{"compound": "Sc4N2Se3", "space_group": "C2/m", "method": "PET-OMAD-S (machine-learned potential)", "cell volume per atom [Å³ per atom]": 18.5}
{"compound": "Rh₆Al₆SiGe₂", "space_group": "R3̄, #148", "method": "HISS", "cell volume per atom [Å³ per atom]": 14.9}
{"compound": "Ni₂Cu₃Al₄In", "space_group": "Cm, #8", "method": "PBEsol", "cell volume per atom [Å³ per atom]": 13.9}
{"compound": "TaIr₂Co", "space_group": "Ama2, #40", "method": "PBEsol", "cell volume per atom [Å³ per atom]": 13.8}
{"compound": "PbGeO₄", "space_group": "Pnc2, #30", "method": "PBEsol+D3(BJ)", "cell volume per atom [Å³ per atom]": 11.2}
{"compound": "Ba₄Ca₂FeRuSe₁₂", "space_group": "C2/m, #12", "method": "PBEsol", "cell volume per atom [Å³ per atom]": 26.9}
{"compound": "Co₁₀Ni₅Pt", "space_group": "Immm, #71", "method": "EAM (force field)", "cell volume per atom [Å³ per atom]": 11.2}
{"compound": "Zr₃SiGe₂", "space_group": "C2/c, #15", "method": "PBEsol", "cell volume per atom [Å³ per atom]": 17.9}
{"compound": "Nb₄MnFe₅Al₂", "space_group": "Amm2, #38", "method": "PET-OMat-S (machine-learned potential)", "cell volume per atom [Å³ per atom]": 13.8}
{"compound": "KMgSbBr₆", "space_group": "P312, #149", "method": "PBEsol", "cell volume per atom [Å³ per atom]": 34.3}
{"compound": "Zr₂Ta₆Rh", "space_group": "Immm, #71", "method": "HSE06", "cell volume per atom [Å³ per atom]": 18.3}
{"compound": "Zr4V8W4C5N3", "space_group": "Fmm2", "method": "MACE-MPA-0 (machine-learned potential)", "cell volume per atom [Å³ per atom]": 12.4}
{"compound": "ordered Zr₃Se₀.₅S₁.₅", "space_group": "Amm2, #38", "method": "PET-MAD-S 1.6 (machine-learned potential)", "cell volume per atom [Å³ per atom]": 20.4}
{"compound": "Mo₂As₂P", "space_group": "Imm2, #44", "method": "PBEsol", "cell volume per atom [Å³ per atom]": 16.7}
{"compound": "Sb₆SeS₅", "space_group": "P1, #1", "method": "rev-vdW-DF2", "cell volume per atom [Å³ per atom]": 26.7}
{"compound": "NaNiO₂", "space_group": "P2₁/c, #14", "method": "r²SCAN", "cell volume per atom [Å³ per atom]": 9.8, "lab value": "NaNiO2 (C2/m): volume 9.98 Å³/atom (diffraction)"}
{"compound": "ordered Zn₀.₁₂₅Hg₀.₈₇₅Se₀.₅Te₀.₅", "space_group": "P3m1, #156", "method": "PET-OMAD-S+D3(BJ) (machine-learned potential)", "cell volume per atom [Å³ per atom]": 29.6}
{"compound": "ordered BiPTe₀.₅S₀.₅", "space_group": "Pmn2₁, #31", "method": "PBEsol", "cell volume per atom [Å³ per atom]": 24.5}
{"compound": "La2Rh2Pd", "space_group": "P4/mbm", "method": "PET-OMat-S (machine-learned potential)", "cell volume per atom [Å³ per atom]": 22.1}
{"compound": "Hf₂VCN₂", "space_group": "P3m1, #156", "method": "r²SCAN", "cell volume per atom [Å³ per atom]": 10.9}
{"compound": "Zn3CdAs4O14", "space_group": "P1", "method": "r²SCAN", "cell volume per atom [Å³ per atom]": 12.4}
{"compound": "AuInO₂", "space_group": "R3̄m, #166", "method": "PBEsol", "cell volume per atom [Å³ per atom]": 14.7}
{"compound": "Cs₂UI₂Br₄", "space_group": "I4/mmm, #139", "method": "PET-OMat-S (machine-learned potential)", "cell volume per atom [Å³ per atom]": 45.2}
{"compound": "Nb₂WMo₈", "space_group": "C2/m, #12", "method": "PET-MAD-S 1.6 (machine-learned potential)", "cell volume per atom [Å³ per atom]": 16.2}